First-principles data

Task: estimate the r2SCAN meta-GGA result for Al2Ga4AsP5 (P1, No. 1).
Answer: cell volume per atom 20.7 Å³/atom

Task: estimate the r²SCAN+D3(BJ)-ATM result for ZrSnS3Se (Pmn2_1, No. 31).
Answer: cell volume per atom 24.3 Å³/atom

Q: What does DFT (PBEsol) give for Fe (Fm-3m) (remark: doubtful)?
A: The cell volume per atom is 9.9 Å³/atom.
Measurements on it find a volume of 11.58 Å³/atom (diffraction).

Q: What does r2SCAN meta-GGA give for Zr3B4 (Immm, No. 71)?
A: The cell volume per atom is 12.1 Å³/atom.

Q: What does SevenNet-l3i5 (machine-learned potential) give for CdSr2Ca2O5 (Cm, No. 8)?
A: The cell volume per atom is 15.4 Å³/atom.

Q: What does SevenNet-0 (machine-learned potential) give for Fe3Ga2SiGe3 (Cmcm, No. 63)?
A: The cell volume per atom is 13.9 Å³/atom.

Task: estimate the DFT (PBEsol) result for Li2RhAl (F-43m, No. 216).
Answer: cell volume per atom 13.3 Å³/atom
When it is measured, the volume is 13.57 Å³/atom (diffraction).

Q: What does MACE-MPA-0 (machine-learned potential) give for Hf2Zr3N4 (P-3m1, No. 164)?
A: The cell volume per atom is 13.3 Å³/atom.

Task: estimate the r2SCAN meta-GGA result for Ba2ZnNSb (P2_1/m, No. 11).
Answer: cell volume per atom 28.8 Å³/atom

Q: What does DFT-LDA give for Ni2SnTe2 (P63/mmc)?
A: The cell volume per atom is 19.9 Å³/atom.

Q: What does DFT (PBEsol) give for Ta5Nb3Si6 (Amm2)?
A: The cell volume per atom is 15.7 Å³/atom.

Q: What does DFT (PBEsol) give for Co6Mg3Al2Si (Immm)?
A: The cell volume per atom is 11.8 Å³/atom.

Task: estimate the r2SCAN meta-GGA result for Y3In2N5 (Immm, No. 71).
Answer: cell volume per atom 13.9 Å³/atom

Q: What does DFT (PBEsol) give for GaAl3N2Sb2 (Cmm2, No. 35)?
A: The cell volume per atom is 18.7 Å³/atom.

Q: What does MACE-MPA-0 (machine-learned potential) give for ZrNi3Ge2 (P6_3/mmc, No. 194)?
A: The cell volume per atom is 13.8 Å³/atom.

Q: What does MACE-MPA-0+D3(BJ) (machine-learned potential) give for Ba2SiO2S2 (P2_1/m, No. 11)?
A: The cell volume per atom is 22.0 Å³/atom.